With rSCAN, we obtain for SrSbBr (Fdd2) a calculated Eg (direct) of 0.318 eV.

Calculations on a 2D slab of Al2SeS (R3m, No. 160) (3-layer) with PBE+D3 yield a calculated Eg (direct) of 2.385 eV.

Calculations on the SnGe5(010) surface (Imm2, No. 44) (6.2-Å-thick slab passivated with hydrogen) with PBEsol yield a calculated Eg (direct) of 0.979 eV.

With LDA, we obtain for a sheet of InGaSe2 (P3m1) (2 layers) a calculated Eg (direct) of 1.154 eV.

With HSE06@PBE, we obtain for the lutetium oxyfluoride(0001) surface (R-3m, No. 166) (6.2 Å thin film) a calculated Eg (direct) of 6.432 eV.

Calculations on PbSb2Te4 (R-3m, No. 166) with HSE06 yield a calculated Eg (direct) of 0.427 eV.

Calculations on Ga3InAs4 (Cm, No. 8) with PBE (remark: doubtful: the gap is so narrow that the bands may be crossed or inverted) yield a calculated Eg (direct) of 0.087 eV. Measurements on In0.25Ga0.75As (alloy, F-43m) find a band gap of 1.18 eV (film, strained on GaAs, optical measurement).

Calculations on the Ga3AlN4(010) surface (Cm, No. 8) (4.7 Å thin film) with HSEsol yield a calculated Eg (direct) of 2.679 eV. Experiment gives Ga3AlN4 (alloy, P63mc) a band gap of 3.95 eV (film, 106 nm, 300 K, spectroscopic ellipsometry).